First-principles data

crystal & symmetry & case & method & mean atomic volume [Å³/atom] & experiment \\
\hline
ilmenite-type MgGeO₃ & - & - & rigid-ion Morse (force field) & 10 & volume = 9.67 Å³/atom (diffraction) \\
SnSi₂ & P3m1 & - & DFT (PBE) & 25 & - \\
VGe₃ & Pm3̄n & - & DFT (PBE) & 17 & - \\
Ag₃Sb & Pmm2 & +0.5% biaxial strain in the (001) plane & PET-OMAD-S (machine-learned potential) & 19 & unstrained Ag3Sb (Pmm2): volume = 18.93 Å³/atom (diffraction) \\
antiperovskite Sc₃BPb & - & - & DFT-LDA & 19 & volume = 19.75 Å³/atom (diffraction) \\
hexagonal Ag₂O & - & - & DFT (PBEsol) & 14 & Ag2O (Pn-3m): volume = 17.50 Å³/atom (diffraction) \\
RbSn₂AsBr₂ & P6̄m2 & - & DFT (PBEsol) & 31 & - \\
NaLaZr₂O₆ & Pmma & +3.6% biaxial strain in the (010) plane & CHGNet 0.3.0 (machine-learned potential) & 15 & - \\
ordered NaGa₀.₅Al₀.₅O₂ & Pc & - & SevenNet-0 (machine-learned potential) & 13 & - \\
orthorhombic Ag₂Se & - & -1.5% biaxial strain in the (001) plane & r2SCAN meta-GGA & 20 & unstrained Ag2Se (P212121): volume = 19.80 Å³/atom (diffraction) \\
AlNbO₄ & P4̄m2 & - & PET-OMat-S (machine-learned potential) & 10 & - \\
BaPbSO₆ & F4̄3m & - & DFT (PBE) & 16 & - \\
A15 Mo₃Si & - & - & LAK & 15 & volume = 14.64 Å³/atom (diffraction) \\
Cs₂ReCl₆ & Fm3̄m & - & RPBE & 36 & volume = 29.96 Å³/atom (diffraction) \\
In₄S & P4̄2₁c & - & DFT (PBEsol) & 24 & - \\
Ba₂TiSnO₆ & P4/mmm & -2% biaxial strain in the (110) plane & PET-OMat-S (machine-learned potential) & 14 & - \\